Simulation summary

1. tetragonal Mo₅Si₃ (molybdenum silicide) (I4/mcm), (110) face, outer planes as cut: Si/Mo2/Si2/Mo2 at depths of 0.0/0.1/1.1/2.1 Å, axes: 9.7 × 9.7 × 4.9 Å: rev-vdW-DF2 (remark: not checked against measurements) electron work function 4.73 eV
2. cubic Cu (Fm3̄m), decohesion at a (111) layer of hafnium atoms substituting for copper, Hf at the cleaved surface after relaxation, Hf areal density 4.52 nm⁻², i.e. 1 per 4 in-plane primitive cells, uncharged cell, interlayer spacing 2.06 Å at the cut: r2SCAN electron work function (of the face with Hf) 3.50 eV
3. orthorhombic HfSi (hafnium silicide) (Pnma), (011) face, outer planes as cut: Hf2/Si2/Si2/Hf2 at depths of 0.0/0.8/1.5/2.3 Å, axes: 6.9 × 3.8 × 5.2 Å: rev-vdW-DF2 (remark: not checked against measurements) electron work function 3.60 eV
4. CoSi₂ (cobalt silicide), (112) face, fluorite structure, unreconstructed, stoichiometric, vicinal to (111), terraces terminated by a complete Si-Co-Si trilayer, second most stable edge termination in PBEsol at mid-range chemical potentials, lowest-coordinated atom 5-fold Si: r2SCAN+rVV10 on rescaled PBEsol geometries (remark: not checked against measurements) electron work function 4.97 eV
5. orthorhombic TiSi (titanium silicide) (Pnma), (001) face, outer planes as cut: Si/Ti/Ti/Si at depths of 0.0/0.1/1.4/1.5 Å, axes: 6.5 × 3.6 × 5.0 Å: rev-vdW-DF2 (remark: not checked against measurements) electron work function 4.26 eV
6. orthorhombic IrSi (iridium silicide) (Pnma), (201) face, outer planes as cut: IrSi/Ir/Si/Si at depths of 0.0/0.2/0.6/0.9 Å, axes: 5.6 × 3.3 × 6.3 Å: r2SCAN+rVV10//rev-vdW-DF2 (remark: not checked against measurements) electron work function 4.75 eV [experimental value: IrSi (Pnma): work function 5.08 eV (photoemission in UHV)]
7. pseudomorphic tungsten monolayer on molybdenum (110): r2SCAN+rVV10 (remark: the added element's arrangement is assumed) electron work function 5.04 eV
8. MoSi₂ (molybdenum silicide), (4 3 3̄) face, C11b structure, unreconstructed, vicinal to (110): r2SCAN+rVV10 on rescaled PBEsol geometries (remark: not checked against measurements) electron work function 4.19 eV
9. hexagonal WAl₅ intermetallic (P6₃22), (101̄0) face, outer planes as cut: Al3W/Al3W/Al4/AlW at depths of 0.0/1.4/2.8/4.2 Å: optB88-vdW//rev-vdW-DF2 (remark: not checked against measurements) electron work function 4.34 eV
10. Rh2Si (Pnma), (100) surface, outer planes as cut: Si/Rh/Rh/Rh at depths of 0.0/0.3/1.1/1.3 Å, axes: 5.5 × 3.9 × 7.4 Å: optB88-vdW//rev-vdW-DF2 (remark: not checked against measurements) electron work function 4.95 eV
11. hexagonal Ru(011̄4) surface (P6₃/mmc), miscut from (0001), without reconstruction: RPBE on rescaled PBEsol geometries (remark: not checked against measurements) electron work function 4.34 eV [experimental value: Ru (hcp, P63/mmc): work function 4.52 eV (photoelectric)]
12. orthorhombic NiSi (nickel silicide) (Pnma), (201) face, outer planes as cut: Ni/Si/Ni/Si at depths of 0.0/0.1/0.3/0.6 Å, axes: 5.2 × 3.4 × 5.6 Å: optB88-vdW//rev-vdW-DF2 (remark: not checked against measurements) electron work function 5.07 eV [experimental value: NiSi (Pnma): work function 4.82 eV]